Simulation summary

BiSb3Se4Te2 (R3m) by hybrid DFT (HSE06) => electron band mass 0.15 mₑ
iron gallium sulfide FeGa2S4 (P-42m) by DFT (PBEsol) (remark: not the ground state) => K0 54 GPa
Cd-Pt-In compound CdPtIn (F-43m) by DFT (r2SCAN) => DOS near EF (about ±0.4 eV) 0.400 states/eV per atom, maximum zone-centre vibrational frequency of the computational cell 158.1 cm⁻¹
Hf-Nb-Zn compound HfNb3Zn4 (I4/mmm) by DFT (PBEsol) => lowest optical phonon frequency at Γ (imaginary shown as negative) 32.59 cm⁻¹
francium silver oxide FrAgO2 (Cmcm) by DFT (PBEsol) => electron band mass 1.69 mₑ
titanium germanide TiGe2 (I4/mmm), using the MoGe2 cell parameters by DFT (r2SCAN) => DOS near EF (about ±0.2 eV) 0.800 states/eV per atom, mean Fermi velocity ⟨vF⟩ 4.709 10⁵ m/s
Pd-Sn compound PdSn2 (Fm-3m) by DFT (r2SCAN) => volume 22.7 Å^3/atom [observed: PdSn2 (I41/acd): volume 21.37 Å³/atom (diffraction)]
titanium oxide Ti4O (Pm-3m) by DFT (PBEsol) => ΔEf -1.18 eV atom⁻¹